[PET-MAD-S 1.6 (machine-learned potential)] Ga3SbTe6 in R3m (remark: doubtful: it includes the strain energy of another functional's geometry): formation energy = -0.2 eV/atom
[DFT (PBEsol)] ordered PbS0.5Se0.5 in R-3m: lowest optical phonon at the zone centre (negative if imaginary) = 55.03 cm⁻¹
[GW (G0W0@PBE)] ordered CsI0.5Br0.5 in P4/mmm: calculated smallest direct gap = 5.842 eV
[MACE-MPA-0 (machine-learned potential)] PbHfO3 in I4/m: volume = 18 Å³/atom [observed: PbHfO3 (Pbam): volume = 14.10 Å³/atom (100 K, diffraction)]
[r2SCAN+D3(BJ)] Hf2ZrS5Se in P3m1, -1.5% (0001) biaxial strain: electron effective mass = 0.62 m_e
[DFT (PBEsol)] ZrTe2 in P-3m1: volume = 28 Å³/atom
[DFT (PBE)] ordered In0.75Ga0.25P in Pmm2: calculated smallest direct gap = 0.814 eV [observed: In0.75Ga0.25P (P63mc): band gap = 1.6 eV (nanostructure, 10 K, photoluminescence assigned to band-to-band emission)]
[DFT (r2SCAN)] ordered Ge0.1875Si0.8125 in Cm, +2% uniaxial deformation along [100]: electron effective mass = 0.31 m_e
[PET-OMat-S+D3(BJ) (machine-learned potential)] GaBNP in P-6m2, P = 1 GPa: volume = 15 Å³/atom
[DFT (PBEsol)] Co4FePt3 in I4/mmm, +3% biaxial strain in the (001) plane, other dimensions held (remark: doubtful): spin polarisation near the Fermi level = -71.75 %, energy relative to the unstrained cell = 35.10 meV/atom
[SevenNet-0+D3(BJ) (machine-learned potential)] GeSi5N8 in Pm, -0.8% biaxial strain in the (010) plane: energy relative to the unstrained cell = 2.166 meV/atom, mean in-plane stress, positive in tension = -4.082 GPa
[DFT (PBE)] CdMn3Te4 in P-3m1, P = 1.5 GPa (remark: doubtful): density of states within about 0.2 eV of the Fermi level = 0.235 states/eV per atom, spin polarisation near the Fermi level = 10.09 %
[HSE06@PBE] Pb2HfSnO6 in P4mm: calculated band gap = 3.5 eV
[MACE-MPA-0+D3(BJ) (machine-learned potential)] Li3PSeS3 in Cm: volume = 19 Å³/atom
[SCAN] Hf2Nb in P-3m1, P = 1 GPa: density of states within about 0.2 eV of the Fermi level = 0.862 states/eV per atom
[PBE0@PBE] H2SeO3 in P1, at 6 GPa: calculated band gap = 6.4 eV
[PBE+D3(BJ)] ZnGeN2 in P-6m2: density of states within about 0.2 eV of the Fermi level = 0.389 states/eV per atom, mean Fermi velocity = 3.413 10⁵ m/s
[DFT (PBEsol)] shandite Co3Sn2S2, AFM, alternating (0001) planes: volume = 15 Å³/atom [observed: Co3Sn2S2 (R-3m): volume = 15.54 Å³/atom (diffraction)]
[DFT (r2SCAN)] Ga3AlN2P2 in Cm, -1.6% uniaxial strain along [010]: density of states within about 0.2 eV of the Fermi level = 0.026 states/eV per atom, energy relative to the unstrained cell = 2.630 meV/atom, uniaxial stress, positive in tension = -3.407 GPa
[PBE+D3(BJ)] W2ZrS6 in P3m1, (0001) biaxial strain, ε∥ = -1.5%, ε⊥ = 0: mean distance to the nearest neighbour = 2.445 Å, shortest distance from W to its first shell of neighbours = 2.418 Å, longest distance from W to its first shell of neighbours = 2.421 Å
[DFT (PBEsol)] ordered PtGe0.5Si0.5 in Pmn2_1, +1.5% (001) biaxial strain: calculated band gap = 0.0 eV
[MACE-MPA-0 (machine-learned potential)] zinc-blende MgO: longitudinal speed of sound in a polycrystal = 8.141 km/s, transverse speed of sound in a polycrystal = 4.320 km/s, elastic Debye temperature = 624.4 K [observed: MgO (Fm-3m): transverse speed of sound = 5.963 km/s (polycrystal, 308 K, ultrasonic interferometry); MgO (periclase, Fm-3m): Debye temperature = 941 K (single crystal, 298 K, from elastic constants); MgO (rock salt, Fm-3m): longitudinal speed of sound = 9.67 km/s (300 K, Hill average of single-crystal constants, ultrasonic pulse)]
[DFT (PBEsol)] ordered Hf0.75Zr0.25O2 in P-4m2: calculated band gap = 4.4 eV
[DFT (r2SCAN)] B2 IrGa, lattice parameters set to IrAl values (remark: doubtful: differences from other cells or methods may come from unequal k-meshes, smearings or other settings): shear modulus (Hill average) = 72.21 GPa, Young's modulus (Hill average) = 200.1 GPa, elastic constant C11 = 378.8 GPa, elastic constant C12 = 247.1 GPa, elastic constant C44 = 76.78 GPa, Poisson's ratio (Hill average) = 0.385